r2SCAN+U gives Mn₅Ba₆O₁₆ (space group Cmce) a calculated E_gap of 2.5 eV.

r2SCAN+rVV10 gives Cs4MgCl6 (space group R-3c) a density of 3.38 g/cm^3, a formation energy with respect to competing phases of 21 meV atom⁻¹ and a cohesive energy per atom of 3.49 eV/atom.

the study of a defect (r2SCAN, against HSE06's band edges) gives interstitial Na in Ga2SiSe (space group I-42d) a defect formation energy (DFE) with EF at the center of the band gap, under defect-favoring growth conditions of 1.89 eV and an interstitial E_f at EF = Eg/2 (elemental chemical potential) of 0.41 eV.

hybrid DFT (HSE06) gives hexagonal BaF₂ a calculated min. direct gap of 8.18 eV and a calculated band gap including spin-orbit coupling of 7.99 eV. In experiments on BaF2 (Fm-3m), the smallest direct gap is 11.0 eV (far-UV reflectance) and the band gap is 10.5 eV.

r2SCAN+rVV10 predicts that CuBS2 (space group I-42d) has a magnetic moment per atom of 0.0 μ_B/atom.

DFT (r2SCAN) predicts that the (001) facet of CaS₃O₁₀ (space group P2₁/c) has an ionisation energy of 8.9 eV.

r2SCAN+rVV10 gives TbCs₃F₆ (space group Fm3̄m) (remark: 4f levels left out) a calculated E_gap of 6.5 eV.

HSE06+D3 predicts that CdGa4Sb4S (space group Cm) has a calculated min. direct gap of 1.11 eV, a calculated band gap including spin-orbit coupling of 0.96 eV, a density of 5.60 g/cm^3 and a formation energy with respect to competing phases of 29 meV atom⁻¹.

DFT (r2SCAN) predicts that layered MnLi₂O₃ (space group C2/m) has a magnetic moment per atom of 0.0 μ_B/atom.

r2SCAN+rVV10 gives the (112̄0) facet of Hg₂SeS (space group P3m1) a surface energy of 0.2 J/m^2.

DFT (r2SCAN) predicts that HfTi3 (space group P63/mmc) has a density of 7.19 g/cm^3, a formation energy with respect to competing phases of 44 meV atom⁻¹, a cohesive energy per atom of 5.07 eV/atom and a N(EF) of 0.88 per eV per atom.

DFT (r2SCAN) predicts that the (100) facet of BaSiO₃ (space group P2₁/c) (remark: about 1.4 eV less on a face of like energy) has a CBM depth below vacuum (semi-local functional) of 1.07 eV and an ionization energy (IE) calculated with a semilocal XC functional of 6.56 eV.

DFT (r2SCAN) predicts that GaNaTe₂ (space group I4̄2d) has a volume of 34 Å3/atom.

r2SCAN+rVV10 predicts that BeSnSb2 (space group I-42d) has a ΔHf of 0.0 eV/atom.

r2SCAN+rVV10 gives the (0001) facet of ilmenite-type TlSbO₃ (space group R3̄) a surface energy of 0.1 J/m^2.

r2SCAN+U predicts that V₃CaO₅ (space group P2₁/m) has an incompressibility of 173 GPa.

HSEsol gives Zn₁₂Mg₁₁SrSe₂₄ (space group Pm) a volume of 24 Å3/atom.

DFT (r2SCAN) predicts that Sr2BeN2 (space group I4/mmm) has a magnetic moment per atom of 0.0 μ_B/atom.

DFT (r2SCAN) gives Ho5SiS4 (space group I4/m) an incompressibility of 96 GPa.

the study of a defect (r2SCAN, against HSE06's band edges) gives Cr on Cu's site in Cu2ZnSiTeSe3 (space group Cm) a defect formation energy (DFE) with EF at the center of the band gap, under defect-favoring growth conditions of 1.67 eV.

DFT (r2SCAN) predicts that CuZr₄Si (space group P4/mcc) has a density of 6.55 g/cm^3, a formation energy with respect to competing phases of 38 meV atom⁻¹, a cohesive energy per atom of 5.66 eV/atom and a N(EF) of 1.00 per eV per atom.

the study of a defect (r2SCAN, against HSE06's band edges) predicts that nitrogen incorporated on the oxygen sublattice in Mo₃Zn₂O₈ (space group P6₃mc) has a defect formation energy (DFE) with EF at the center of the band gap, under defect-favoring growth conditions of 1.29 eV.

DFT (r2SCAN) gives Y6C2N (space group C2/m) a volume of 22 Å3/atom.

r2SCAN+rVV10 gives SnCdBr₄ (space group C2/m) a volume of 31 Å3/atom.